DFT results

Within revTPSS, Cu₅AuSn₂ (#38) is found to have a density of states N(E) averaged over approximately EF ± 0.2 eV of 0.257 states/eV per atom.

A 2D form of TiSiTe was studied in DFT-r2SCAN, where its density of states N(E) averaged over approximately EF ± 0.2 eV equals 0.356 states/eV per atom.

Within r²SCAN+D4, AgGaO₂ (silver gallate) (#156) (remark: doubtful) is found to have a density of states N(E) averaged over approximately EF ± 0.2 eV of 0.101 states/eV per atom.

Measurements on Mn3Ge (P63/mmc) find an ordered moment of 2.5 μB (for Mn, roughly, at 100 K, by neutron diffraction, on a powder). Mn₃Ge (#221) (lattice parameters set to Ni₃Ge values) was studied in SCAN, where its density of states N(E) averaged over approximately EF ± 0.2 eV equals 0.907 states/eV per atom, its spin polarisation near the Fermi level equals 28.83 % and its largest local magnetic moment (spin contribution) equals 1.885 Bohr magnetons.

Within DFT-PBE, Co3NiSi4 (R3) is found to have a density of states N(E) averaged over approximately EF ± 0.2 eV of 0.392 states/eV per atom.

PbSnO2Se (I4mm) (at 6 GPa) was studied in DFT-PBEsol, where its density of states N(E) averaged over approximately EF ± 0.2 eV equals 0.325 states/eV per atom.

Co₃Ni₃Cd₂N₂ (#47) ([100] axis strained uniaxially by +4.5%) was studied in DFT-PBEsol, where its density of states N(E) averaged over approximately EF ± 0.2 eV equals 0.864 states/eV per atom, its spin polarisation near the Fermi level equals -45.43 %, its largest local magnetic moment (spin contribution) equals 1.026 Bohr magnetons, its energy difference ΔE with respect to the unstrained lattice equals 17.59 meV/atom and its stress along the uniaxial loading direction (positive for tension) equals 10.93 GPa.

In experiments on unstrained Fe0.25Ni0.75 (Pm-3m), the ordered moment is 3.1 μB (single crystal, for Fe, 300 K, atomically ordered, neutron scattering). awaruite (FeNi₃) ([111] axis strained uniaxially by +1%) was studied in DFT-PBEsol, where its density of states N(E) averaged over approximately EF ± 0.2 eV equals 0.711 states/eV per atom, its average Fermi velocity equals 3.349 10⁵ m/s, its spin polarisation near the Fermi level equals -58.85 %, its largest local magnetic moment (spin contribution) equals 2.869 Bohr magnetons, its energy difference ΔE with respect to the unstrained lattice equals 1.114 meV/atom and its stress along the uniaxial loading direction (positive for tension) equals 3.621 GPa.

Within DFT-PBEsol, NiCoB₂ (#11) (under uniaxial strain of -1.5% in the [100] direction, other dimensions fixed) is found to have a density of states N(E) averaged over approximately EF ± 0.2 eV of 0.478 states/eV per atom, an energy difference ΔE with respect to the unstrained lattice of 2.943 meV/atom and a stress along the uniaxial loading direction (positive for tension) of -8.374 GPa.

Within DFT (LDA), CoZnO₂ (#187) is found to have a density of states N(E) averaged over approximately EF ± 0.2 eV of 0.571 states/eV per atom, a spin polarisation near the Fermi level of -68.77 % and a largest local magnetic moment (spin contribution) of 2.396 Bohr magnetons.

Within DFT-PBE, HgPbO₃ (#63) (remark: doubtful) is found to have a density of states N(E) averaged over approximately EF ± 0.2 eV of 0.078 states/eV per atom.

Ti₃NbN₄ (#123) (under uniaxial strain of +2.4% in the [110] direction, other dimensions fixed) was studied in DFT-PBE, where its density of states N(E) averaged over approximately EF ± 0.2 eV equals 0.449 states/eV per atom and its stress along the uniaxial loading direction (positive for tension) equals 12.56 GPa.